ZrNbVN3 (P6322) by MS-B86bl -> atomic volume 10.9 Å^3/atom
AuPt2Zn (I-4m2) by SG4 -> atomic volume 15.1 Å^3/atom
Cu2AgZn (P4mm) by AM05 -> atomic volume 13.2 Å^3/atom
TaRhAuMn (I-4m2) by HSE06 -> atomic volume 15.7 Å^3/atom
MgPbSn2Te4 (P2/m), +1.5% (001) biaxial strain by HSE06 -> atomic volume 31.8 Å^3/atom
RhNiAl2 (Fm-3m) by r²SCAN -> atomic volume 12.6 Å^3/atom
Cs2PbClI2Br3 (Fmm2) by HSE06 -> atomic volume 41.8 Å^3/atom
Zr2PdAu3Al2 (P3m1) by EAM (force field) -> atomic volume 19.8 Å^3/atom
Cs5HBr3F (Cm) by GGA-PBEsol -> atomic volume 39.3 Å^3/atom
RbKGaF5 (Pmmm) by PBEsol+D3 -> atomic volume 17.8 Å^3/atom
Pb2SrS3 (P-3m1) by PET-OMAD-S (machine-learned potential) -> atomic volume 26.2 Å^3/atom
Cd3Hg3Se2Te4 (Cm) by r²SCAN -> atomic volume 33.2 Å^3/atom
W4VRu (P4/mmm) by r²SCAN -> atomic volume 15.1 Å^3/atom
KMgSb (P63/mmc) by WC -> atomic volume 33.7 Å^3/atom [experiment: KMgSb (P4/nmm): volume = 31.65 Å³/atom (diffraction)]
Cd5ZnSTe5 (P3m1) by Stillinger-Weber (force field) -> atomic volume 31.3 Å^3/atom
Pb5Ge2Si3 (Imm2) by GGA-PBEsol -> atomic volume 29.4 Å^3/atom
Ga3Al2Bi2Sb3 (C2) by LDA -> atomic volume 29.0 Å^3/atom
W2RuNi (P4/mmm) by GGA-PBEsol -> atomic volume 13.7 Å^3/atom
PtSe2 (R-3m), under 1 GPa by r2SCAN+D3(BJ) -> atomic volume 21.9 Å^3/atom [experiment: PtSe2 (P-3m1) at ambient pressure: volume = 20.18 Å³/atom (diffraction)]
Ra3Sr3Te2O4 (P-1) by r²SCAN -> atomic volume 30.9 Å^3/atom
FePd3 (R-3m) by HISS -> atomic volume 14.5 Å^3/atom
HfZrCN (Pmma) by GGA-PBEsol -> atomic volume 12.0 Å^3/atom
K2PtS2 (Cmc21) by GGA-PBEsol -> atomic volume 24.3 Å^3/atom [experiment: K2PtS2 (Immm): volume = 23.82 Å³/atom (diffraction)]
MgHgZn2Te4 (P3m1), -3% biaxial strain in the (0001) plane by r²SCAN -> atomic volume 30.3 Å^3/atom